First-principles data

| compound | symmetry | case | method | theoretical smallest direct gap [eV] | experimental value |
|---|---|---|---|---|---|
| MoSeTe | P63mc | +1% biaxial strain in the (0001) plane | DFT-r2SCAN | 1.286 | - |
| cubic SrTiO3 | - | - | optB88-vdW | 2.220 | smallest direct gap 3.75 eV (perovskite, ellipsometry) |
| Mg2AsBr | R3m | - | vdW-DF | 0.252 | - |
| GeSi5C6 | P3m1 | on the lattice of SnSi5C6 | DFT-PBE | 3.079 | - |
| ordered Al0.5In0.5GaO3 | P-3m1 | - | DFT-PBE | 2.305 | - |
| CuBr-IV | P4/nmm | - | DFT (LDA) | 0.828 | CuBr (zincblende, F-43m): band gap 3.07 eV (4 K, two-photon absorption) |
| Cs2NaAlCl6 (cesium sodium aluminum chloride) | Fm-3m | - | HSE06@PBE | 5.590 | - |
| β-Ge3N4 | P63/m | - | PBE+D3(BJ) | 1.902 | - |
| ordered In0.5Ga0.5O | R3m | - | HSE06@PBE | 0.582 | - |
| Y2GeO5 | C2/c | - | DFT-PBEsol | 4.119 | - |
| CdSn2O3 (cadmium tin oxide) | C2/m | +2.4% uniaxial strain along [010] | DFT (LDA) | 1.599 | - |
| ZrSnS3Se | P3m1 | - | GW (G₀W₀@PBE) | 2.042 | - |
| YAlO3 | R-3c | at 2.5 GPa | HSEsol | 6.807 | - |
| AlSbO4 | I-4 | at 1.5 GPa | HSE06@PBE | 5.002 | - |
| ordered In0.5Al0.5N | P3m1 | - | HSEsol | 1.926 | In0.5Al0.5N (alloy, wurtzite, P63mc): optical gap 2.56 eV (film, sputtered on sapphire, degenerate n-type 10^20-10^21 cm-3, Burstein-Moss shifted) |
| ordered Zr0.75Hf0.25O2 | P-4m2 | +0.75% biaxial strain in the (001) plane | HSE06@PBE | 6.122 | - |